C2N2O6S2 (space group C2/c), at 4.5 GPa by r2SCAN+D3(BJ) → volume 11 Å³/atom
CuZn2Gd2 (space group No. 12) by HISS → volume 22 Å³/atom
Ir4Co4RhNb3 (space group No. 10) by GGA-PBEsol → volume 13 Å³/atom
Al6W2Ti (space group No. 21), under 3 GPa pressure by PET-OMAD-S (machine-learned potential) → volume 15 Å³/atom
ZrGeO4 (space group No. 125), biaxially strained by +2% in the (001) plane by rigid-ion Morse (force field) → volume 11 Å³/atom; vs experiment: unstrained ZrGeO4 (I41/a): volume 10.41 Å³/atom (diffraction)
MnGeSb2O8 (space group No. 65) by GGA-PBEsol (remark: not the ground state) → volume 11 Å³/atom
Na3ClI2 (space group No. 44) by r²SCAN → volume 38 Å³/atom
NiTa8C4S8 (space group No. 166), biaxially strained by +1% in the (0001) plane by GGA-PBEsol → volume 15 Å³/atom
Mg7CdS6Se2 (space group No. 156) by HSE → volume 24 Å³/atom
PdNiGe2 (space group P21/m), -2.4% uniaxial strain along [001] by HSE → volume 15 Å³/atom
W3N (space group No. 182), under 3 GPa pressure by PET-MAD-S 1.6 (machine-learned potential) → volume 13 Å³/atom
Bi2In2Au5 (space group No. 164) by r²SCAN (remark: doubtful: it relaxed to a cell whose proportions differ from the given one's by over 8%) → volume 24 Å³/atom
Pb4SnS2Te3 (space group No. 107), biaxially strained by +0.8% in the (001) plane by HSE → volume 32 Å³/atom
IrPb (space group Cmcm) by LDA → volume 20 Å³/atom; vs experiment: IrPb (P63/mmc): volume 19.21 Å³/atom (diffraction)
CoPtSr2Si2 (space group No. 115), biaxially strained by -1.6% in the (001) plane by MACE-MPA-0 (machine-learned potential) (remark: doubtful: it relaxed to a cell whose proportions differ from the given one's by over 8%) → volume 24 Å³/atom
CoLa2PbSrTe2O12 (space group No. 146) by MACE-MPA-0 (machine-learned potential) → volume 14 Å³/atom
CdCs2ZnF6 (space group No. 123), under 3 GPa pressure by r²SCAN → volume 16 Å³/atom
AuGe4 (space group No. 68), biaxially strained by +1.2% in the (010) plane by PET-MAD-S 1.6 (machine-learned potential) → volume 19 Å³/atom
InPd3 (space group No. 225) by r²SCAN → volume 16 Å³/atom
HfZr2VS8 (space group C222) by GGA-PBEsol → volume 21 Å³/atom
TaZrK2S6 (space group No. 225) by GGA-PBEsol → volume 24 Å³/atom
AlZn3La (space group No. 107), uniaxial strain ∥ [110]: -1.6% by WC → volume 19 Å³/atom
GaAlCu2Y (space group No. 107), under 5 GPa pressure by r²SCAN → volume 16 Å³/atom
CoTiSi (space group No. 189), biaxially strained by -4.5% in the (10-10) plane by r²SCAN → volume 12 Å³/atom
CaGeH6 (space group No. 148) by GGA-PBEsol → volume 9 Å³/atom
Bi2Te3 (space group No. 164), biaxially strained by +2% in the (0001) plane by HSE06+D3 → volume 36 Å³/atom; vs experiment: unstrained Bi2Te3 (R-3m): volume 33.95 Å³/atom (diffraction)
SnHgCu2S2Se2 (space group No. 5) by r²SCAN → volume 23 Å³/atom
Mo4S6TeSe (space group No. 1) by r2SCAN+D3(BJ) → volume 19 Å³/atom
α-NbO2 (space group No. 88), under 1.5 GPa pressure by PET-MAD-S 1.6 (machine-learned potential) → volume 12 Å³/atom; vs experiment: NbO2 (I41/a) at ambient pressure: volume 11.59 Å³/atom (diffraction)
MoLi2Se4 (space group No. 227) by B3PW91 → volume 24 Å³/atom
Sc2MnCuC (space group P4/mmm) by LDA (remark: not the ground state; doubtful) → volume 14 Å³/atom
BaSr2Ti3O9 (space group P-3m1) by SevenNet-0 (machine-learned potential) → volume 13 Å³/atom